compound, symmetry, case, method, remark, result, measured
MnTe, Cmc2_1, biaxially strained by -2.4% in the (100) plane, optB88-vdW+U+SOC, -, net magnetic moment μ 0.00 μB/atom, -
Si2STe3, Cm, -, PET-OMAD-S+D3(BJ) (machine-learned potential), -, V/N 28.0 Å³/atom, -
Mg2SeS, P-4m2, "m/n superlattice, m = 3, n = 3", PBEsol, -, V/N 24.3 Å³/atom, -
Ga2NSb, Pmc2_1, under an applied pressure of 2 GPa, PBEsol, without LO-TO splitting, highest optical phonon frequency at Γ 572 cm-1, -
BaSrNi4, Immm, -, HISS, -, calculated energy band gap 0.00 eV, -
RbI, P6_3/mmc, -, r2SCAN, -, V/N 50.7 Å³/atom, RbI (Fm-3m): volume 49.21 Å³/atom (diffraction)
CdI2-type SiS2, P-3m1, under an applied pressure of 3 GPa, r2SCAN+D3(BJ), -, a 3.245 angstrom; lattice parameter c 5.546 angstrom; D_calc 3.027 g/cc; mean distance to the closest neighbouring atom 2.285 angstrom; minimum first-shell distance around Si 2.285 angstrom; maximum distance from Si to its first-shell neighbors 2.285 angstrom, SiS2 (Ibam) at ambient pressure: density 2020 kg/m³ (298 K)
half-Heusler TiCoSb, -, biaxially strained by +0.75% in the (001) plane, PBEsol, -, D_calc 7.633 g/cc; mean distance to the closest neighbouring atom 2.528 angstrom; minimum first-shell distance around Ti 2.528 angstrom; maximum distance from Ti to its first-shell neighbors 2.528 angstrom; εzz (z normal to the (001) plane) -0.474 %, -
La10PN, P2/m, -, PET-OMAD-S (machine-learned potential), without LO-TO splitting, highest optical phonon frequency at Γ 307 cm-1, -
HfPdGa, P-6m2, -, SG4, -, V/N 16.5 Å³/atom, "HfPdGa (P-62c): volume 16.99 Å³/atom (293 K, diffraction)"
MnGe4, Im-3m, -, PET-OMat-S (machine-learned potential), -, Hill shear modulus 39.82 GPa; VRH Young's modulus 92.90 GPa; elastic modulus C11 101.0 GPa; elastic modulus C12 19.14 GPa; elastic modulus C44 39.08 GPa; maximum phonon frequency at Γ (simulation cell) 291.1 cm-1, -
CdZn5S4Se2, P3m1, applied [11-20]–[1-100] shear of +1.12%, r2SCAN+D4, -, strain-induced change in total energy 0.239 meV atom⁻¹; shear stress σs 0.322 GPa, -